First-principles data

Within PBEsol, InGa2AlN2As2 (Pm) (at 6 GPa) (remark: without LO-TO splitting) is found to have an ω_max(Γ) of 625 cm⁻¹.
SnRu2Zr (Fm-3m, no. 225) (+1% (001) biaxial strain) was studied in rev-vdW-DF2 (remark: without LO-TO splitting), where its ω_max(Γ) equals 203 cm⁻¹.
AlCu2Rh (P4mm, no. 99) was studied in SCAN+rVV10, where its formation energy equals -0.47 eV atom⁻¹.
Within PBEsol, AlHfSr2O6 (Fm-3m, no. 225) is found to have a cell volume per atom of 12.2 Å3/atom.
Within r2SCAN+rVV10, Ta2MoNi (P4/mmm) is found to have a DOS near EF (about ±0.2 eV) of 0.867 states/eV per atom and a mean carrier speed at the Fermi energy of 3.418 10⁵ m/s.
Within PBEsol, Y2Co2Ga (Immm) is found to have a softest optical mode frequency at q = 0 (negative if unstable) of 127.1 cm⁻¹.
Zn2LaSrSi2 (P-3m1, no. 164) was studied in LDA (remark: doubtful: the average over energy may be far from the value at the Fermi level itself, and can even change the other way), where its DOS near EF (about ±0.2 eV) equals 0.427 states/eV per atom.
CuRu4MoNb2 (P4/mmm, no. 123) was studied in MACE-MPA-0 (machine-learned potential) (remark: doubtful: it relaxed to a cell whose proportions differ from the given one's by over 8%), where its formation energy equals -0.09 eV atom⁻¹.
Within r²SCAN, AlMn (Pm-3m, no. 221) (-1% (111) biaxial strain) (remark: doubtful) is found to have a strain energy of 2.868 meV/atom.
Within PBEsol, Sc3Se2O2 (C2/m) is found to have a cell volume per atom of 16.1 Å3/atom.
Al2RuTi (F-43m, no. 216) (+2.4% (001) biaxial strain) was studied in r²SCAN, where its density equals 5.808 g/cm3, its ⟨dNN⟩ equals 2.663 Å, its distance from titanium to the closest atom in its first coordination shell equals 2.663 Å, its longest center-to-vertex distance in the Ti coordination polyhedron equals 2.663 Å and its strain along the (001) plane normal equals -3.345 %.
Within r²SCAN, AlTa2C (R3m, no. 160) is found to have a phonon-induced electrical resistivity parallel to the basal plane at 300 K of 9.867 μΩ cm, a 300 K lattice-scattering resistivity along c of 58.39 μΩ cm, an e-ph coupling constant of 0.323 and a mean free path le of conduction electrons at 300 K of 10.64 nm. As measured, AlTa2C (P63/mmc) has a resistivity of 25.6 μΩ cm (ceramic).
Within AM05, Pd2ZrCa (P4/mmm, no. 123) is found to have a cell volume per atom of 20.1 Å3/atom.
Within HSEsol, Au4CuMg2 (I4/mmm, no. 139) is found to have a cell volume per atom of 17.4 Å3/atom.
Within r²SCAN, Ag3LiY2Ba2 (I4mm, no. 107) (uniaxial [001] strain of -1.5%) is found to have a cell volume per atom of 28.8 Å3/atom.
Within TASK, NiMgO2 (Pmmm, no. 47) (uniaxial [001] strain of -3%) is found to have a largest on-site spin moment of 1.544 μB.
Within r2SCAN+D3(BJ), GaAuYMg (F-43m, no. 216) is found to have a DOS near EF (about ±0.2 eV) of 0.279 states/eV per atom, a mean carrier speed at the Fermi energy of 9.686 10⁵ m/s, an isotropically averaged Drude plasma energy of 5.971 eV and a ρ0λ averaged over transport directions of 13.83 10⁻¹⁶ Ω m².
Zr3MgAs (Pm-3m, no. 221) was studied in r²SCAN, where its DOS near EF (about ±0.2 eV) equals 0.705 states/eV per atom.
Within PBEsol, YRbO2 (P63/mmc, no. 194) is found to have a bulk modulus of 87 GPa.
Within PBEsol, Y2InSc3N6 (P3m1, no. 156) (remark: without LO-TO splitting) is found to have an ω_max(Γ) of 605 cm⁻¹.
Within r2SCAN+D4, 2H delafossite AlAgO2 is found to have a cell volume per atom of 10.9 Å3/atom. In experiments on it, the volume is 11.09 Å³/atom (diffraction).
Within r2SCAN+rVV10+SOC, YAlPAs (P3m1) (remark: doubtful: it includes the strain energy of another functional's geometry) is found to have a formation energy of -0.82 eV atom⁻¹.
InSbS3 (Pmn21, no. 31) was studied in r2SCAN+rVV10, where its calculated electronic band gap equals 0.98 eV.
SnLa2CaO6 (R3, no. 146) (with the lattice vectors of PbLa2SnO6) was studied in PBEsol (remark: without LO-TO splitting), where its ω_max(Γ) equals 521 cm⁻¹.
InHf4LiC2 (P-6m2, no. 187) was studied in r2SCAN+D3(BJ)-ATM, where its DOS near EF (about ±0.2 eV) equals 0.492 states/eV per atom.
Within PET-OMAD-S (machine-learned potential), RhMo (P-6m2, no. 187) (remark: without LO-TO splitting) is found to have an ω_max(Γ) of 176 cm⁻¹.
Within PET-OMAD-S (machine-learned potential), TiHf2CN2 (I4mm) is found to have a bulk modulus of 247 GPa.
Mg2TaTi (P4/mmm, no. 123) was studied in SCAN+rVV10 (remark: doubtful: it includes the strain energy of another functional's geometry), where its formation energy equals 0.25 eV atom⁻¹.
CsCP (R3m, no. 160) was studied in PBEsol, where its cell volume per atom equals 39.2 Å3/atom.
SnK2Cl2I4 (C2/m, no. 12) was studied in HSE06, where its electron effective mass m* equals 0.50 m_e.
GaNb2Ti (P42/mmc, no. 131) was studied in BEEF-vdW, where its DOS near EF (about ±0.2 eV) equals 1.426 states/eV per atom.
ordered CdSe0.75Te0.25 (R3m, no. 160) was studied in HISS+SOC, where its calculated electronic band gap equals 0.93 eV.